HISS gives Ti4ZnInO2 (space group P-6m2, hexagonal) (+2.4% biaxial strain in the (10-10) plane) an average DOS within approximately ±0.2 eV of the Fermi level of 0.485 states/eV per atom, a strain-induced change in total energy of 15.64 meV atom⁻¹ and an average in-plane stress (σxx + σyy)/2 (tensile > 0) of 7.394 GPa.

r2SCAN gives In4GaP2As3 (space group R3m, rhombohedral) a me* of 0.03 m_0.

RS-DDH gives B4Se4Cl3F (space group Amm2, orthorhombic) a calculated VBM–CBM gap of 3.8 eV.

r2SCAN predicts that copper(I) tetracyanoborate (CuBC4N4) (space group P-43m, cubic) (-2.4% biaxial strain in the (111) plane) has a lowest zone-center optical phonon frequency (negative if imaginary) of 68.42 cm⁻¹, an average high-frequency dielectric constant of 3.157, a directionally averaged long-wavelength refractive index of 1.777 and a signed birefringence (nε − nω) of 0.041.

DD-RSH-CAM predicts that MgO (space group Fm-3m) (+0.75% uniaxial strain along [111]) has a calculated VBM–CBM gap of 8.4 eV. Measurements on unstrained MgO (Fm-3m) find a band gap of 7.8 eV.

rVV10 gives WMo3Se8 (space group P-6m2, hexagonal) (-0.75% uniaxial strain along [11-20]) a lowest zone-center optical phonon frequency (negative if imaginary) of 15.47 cm⁻¹.

HSE06 gives Mg2HgZn3O6 (space group P3m1, trigonal) a calculated VBM–CBM gap of 1.2 eV.

PBEsol predicts that Li2TlAlSe4 (space group I-4, tetragonal) (remark: without LO-TO splitting) has a highest optical phonon frequency at Γ of 365 cm⁻¹.